sodium gallate [R-3m, No. 166] was studied in DFT (PBEsol), where its formation energy equals -1.89 eV atom⁻¹.
Within r2SCAN meta-GGA, ScTa3N6 [C2/m, No. 12] is found to have a formation energy of -1.26 eV atom⁻¹.
NiPtSn2 [P-3m1, No. 164] was studied in r2SCAN meta-GGA, where its formation energy equals -0.43 eV atom⁻¹.
Within r2SCAN meta-GGA, delafossite silver cobalt oxide [R-3m, No. 166] is found to have a formation energy of -1.00 eV atom⁻¹.
LaTbAl4 [F-43m, No. 216] was studied in r2SCAN meta-GGA, where its formation energy equals -0.54 eV atom⁻¹.
Within r2SCAN meta-GGA, CsAu2Sn2 [I4/mmm, No. 139] is found to have a formation energy of -0.24 eV atom⁻¹.
FeB-type YCu [Pnma] was studied in r2SCAN meta-GGA, where its formation energy equals -0.24 eV atom⁻¹. Experiment gives YCu (Pm-3m) a formation enthalpy of -39 kJ/mol.
Within r2SCAN meta-GGA, Na2Al2Si3O10 [P-1] is found to have a formation energy of -2.92 eV atom⁻¹. Experimentally, Na2Al2Si3O10 (phase not stated) has a formation enthalpy of -1242 kcal/mol (298 K).
Hg3Te2 [P-3m1, No. 164] was studied in r2SCAN meta-GGA, where its formation energy equals -0.08 eV atom⁻¹.
Within r2SCAN meta-GGA, BaCeN2 [R-3m, No. 166] is found to have a formation energy of -1.24 eV atom⁻¹.
Sr2CuO2Br [R-3m, No. 166] was studied in r2SCAN meta-GGA, where its formation energy equals -2.28 eV atom⁻¹.
CaGe [Cmcm, No. 63] was studied in r2SCAN meta-GGA, where its formation energy equals -0.76 eV atom⁻¹.
Within r2SCAN meta-GGA, Zr5CuSb3 [P63/mcm, No. 193] is found to have a formation energy of -0.78 eV atom⁻¹.
YTcSi [P4/nmm, No. 129] (no spin) was studied in r2SCAN meta-GGA, where its formation energy equals -0.61 eV atom⁻¹.
Within DFT (PBEsol), SmRuGe [P4/nmm] is found to have a formation energy of -0.69 eV atom⁻¹.
BaPtCd [Pnma, No. 62] was studied in DFT (PBE), where its formation energy equals -0.64 eV atom⁻¹.